Simulation summary

crystal  symmetry  system  method  result  experiment
Ti2WMoTe8  Pmm2  neutral Li interstitial, 24-atom cell  r2SCAN+rVV10  electronic density of states near the Fermi level (within about 0.4 eV) 0.533 states/eV per atom  -
Br3CaIn  -  (010) thin film, about 14 Å thick, with Li for the outermost In  HISS+SOC  computed minimum vertical band gap 4.335 eV  -
AlGdO3 perovskite  Pnma  -  PBEsol  unit-cell parameter a 5.311 Å; unit-cell edge length b 7.427 Å; lattice constant c 5.228 Å  a = 5.305, b = 7.449, c = 5.254 Å (295 K, diffraction, on the paper's own axes)
tetragonal CaGe2IrMn(1 0 0) surface  I-4m2  4.0 Å film  r²SCAN  magnetic moment 0.9 Bohr magnetons per atom  -